Calculated properties

crystal  symmetry  method  mean atomic volume [Å³ per atom]  expt.
Al1 Cu1 Li2  R3̄m, rhombohedral  r2SCAN+rVV10  13.7  -
Ti20Al12N13  P3m1  r2SCAN meta-GGA  12.7  -
indium oxide iodide  Pmmn, orthorhombic  rev-vdW-DF2  24.5  -
Mg3ZrN  P3m1  r2SCAN+rVV10  18.3  -
La2 O4 Si1 Te1  Pbcm, orthorhombic  r2SCAN meta-GGA  16.9  -
Bi3 Ca4 Sb1  Pm3̄m, cubic  r2SCAN meta-GGA  34.0  -
thortveitite-type YDS  -  r2SCAN meta-GGA  13.0  volume = 12.92 Å³/atom (280 K, diffraction)
Pb2 Pt3 Se2  Pmmn, orthorhombic  r2SCAN+rVV10  22.3  -
lead monoxide  C2/c, monoclinic  r2SCAN+rVV10  19.0  PbO (P4/nmm): volume = 19.88 Å³/atom (300 K, diffraction)
CsAuZn2  R-3m  DFT-LDA  26.7  -
YScIr  Pnma  r2SCAN meta-GGA  22.0  -
Y2Nb3Ge4  P21/c  r2SCAN meta-GGA  18.9  -
Ga12 P10 S1 Se2  P2₁, monoclinic  HSE06 hybrid DFT  21.2  -
P2 Si1 Sr1  I4̄2d, tetragonal  DFT (PBE)  23.2  -
Li2 P2 Ru1  P4/mbm, tetragonal  r2SCAN meta-GGA  13.8  -
As1 Be1 H1 Sr1  P3m1, trigonal  HSE06 hybrid DFT  16.2  -